Simulation summary

TaNb3As2P2 in Cm by PET-OMat-S (machine-learned potential) => cell volume per atom 17 Å³ per atom
cadmium zinc selenide (CdZn₂Se₃) in #8, ordered, space group Imm2 by PET-MAD-S 1.6 (machine-learned potential) => cell volume per atom 25 Å³ per atom
Ge₅SSe₂Te₂ in #1, ordered Cm structure with 40% unlike-atom pairs by r2SCAN => cell volume per atom 25 Å³ per atom
YNi3 in Pm-3m by r2SCAN => cell volume per atom 14 Å³ per atom; vs measured: YNi3 (R-3m): volume 14.57 Å³/atom (diffraction)
Ti2ZrNbGe2Si6 in C222, -0.8% biaxial strain in the (010) plane by r2SCAN => cell volume per atom 15 Å³ per atom
vanadium tungsten nitride (VW₂N₃) in #187 by PBE => cell volume per atom 10 Å³ per atom
Fe2Co3Ni3 in P4mm by EAM (force field) => cell volume per atom 11 Å³ per atom
zinc carbide (Zn₂C) in #225 by r2SCAN => cell volume per atom 11 Å³ per atom
ordered WS₁.₅Se₀.₅ in #156, external pressure of 1.5 GPa by r2SCAN+D3(BJ) => cell volume per atom 18 Å³ per atom
chalcopyrite BCuS₂ by PET-MAD-S 1.6 (machine-learned potential) => cell volume per atom 14 Å³ per atom
Ba3Ti2SnO9 in Cmmm, +1% biaxial strain in the (001) plane by MACE-MPA-0 (machine-learned potential) => cell volume per atom 14 Å³ per atom
Al₃As₅Ga₃N in #6, ε_[001] = +2.4%, uniaxial by PBEsol => cell volume per atom 20 Å³ per atom
HgSSeZn in #160 by PET-OMAD-S+D3(BJ) (machine-learned potential) => cell volume per atom 23 Å³ per atom
BInN₂ in #115 by PBEsol => cell volume per atom 10 Å³ per atom
MgRh6P4 in P-6m2, -1% biaxial strain in the (0001) plane by PBEsol => cell volume per atom 13 Å³ per atom; vs measured: unstrained MgRh6P4 (P-6m2): volume 13.69 Å³/atom (diffraction)
CdI2-type I₂Mg by LDA => cell volume per atom 31 Å³ per atom; vs measured: volume 34.18 Å³/atom (150 K, diffraction)